Computed values

r2SCAN+rVV10 gives an isolated sheet of rhombohedral ordered InTe0.5Se0.5 in R3m (3-layer slab) a theoretical bandgap of 0.9 eV.

SCAN predicts that rock-salt NaCl in Fm-3m has a theoretical bandgap of 6.0 eV. In experiments on NaCl (Fm-3m), the band gap is 8.6 eV (NaCl structure).

GGA-PBE predicts that the (100) surface of Cu3In2AlO6 in C2/m (15.2 Å film) has a theoretical bandgap of 0.4 eV.

GGA-PBE gives an alpha-AlF3(10-10) slab (film thickness 5.7 Å) a theoretical bandgap of 6.0 eV. Measurements on bulk AlF3 (R-3c) find a band gap of 11.0 eV (approximate value).

GGA-PBE predicts that monoclinic Ge2O15SnW3 in Cm has a theoretical bandgap of 2.0 eV.

LDA predicts that nickeline (NiAs) in P63/mmc has a theoretical bandgap of 0.0 eV. As measured, it has a band gap of 0 eV (niccolite, metallic, no gap).

HSE06@PBE gives a trigonal N2SiZn(11-20) slab in P3m1 (film thickness 7.7 Å) a theoretical bandgap of 2.5 eV.

HSE06@PBE predicts that SnGeSe2 in P21/m has a theoretical bandgap of 1.0 eV.

HSE predicts that a rhombohedral ordered Mg0.5Zn0.5O(11-20) slab in R3m (film thickness 6.5 Å) has a theoretical bandgap of 3.7 eV. Measurements on Mg0.5Zn0.5O (alloy) find a band gap of 4.5 eV (film).

GGA-PBEsol predicts that an orthorhombic Hg2MgSTe2(100) slab in Imm2 (film thickness 4.5 Å) has a theoretical bandgap of 1.0 eV.

HSE06@PBE predicts that monoclinic Bi2Ge2Te5 in Cm (remark: doubtful) has a theoretical bandgap of 0.8 eV.

GGA-PBEsol predicts that a rock-salt AgCl(001) slab in Fm-3m (film thickness 10.9 Å) has a theoretical bandgap of 0.9 eV. In the lab, bulk AgCl (Fm-3m) shows a band gap of 3.2 eV (298 K).

GGA-PBE gives an orthorhombic O4PbSi(100) slab in Pmn21 (film thickness 9.0 Å) a theoretical bandgap of 0.0 eV.

GGA-PBEsol predicts that a W(111) slab (film thickness 6.4 Å) has a theoretical bandgap of 0.0 eV. Experiment gives bulk W (Im-3m) a band gap of 0 eV (a metal, no gap).

HSE06@PBE gives an isolated sheet of 1T-HfS2 (3-layer slab) a theoretical bandgap of 2.0 eV. In the lab, bulk HfS2 (P-3m1) shows a band gap of 1.9 eV.

LAK predicts that orthorhombic AlCu2GaO4 in Pnnm has a theoretical bandgap of 2.0 eV. Experimentally, CuAl0.5Ga0.5O2 (alloy, R-3m) has a band gap of 2.84 eV (optical absorption).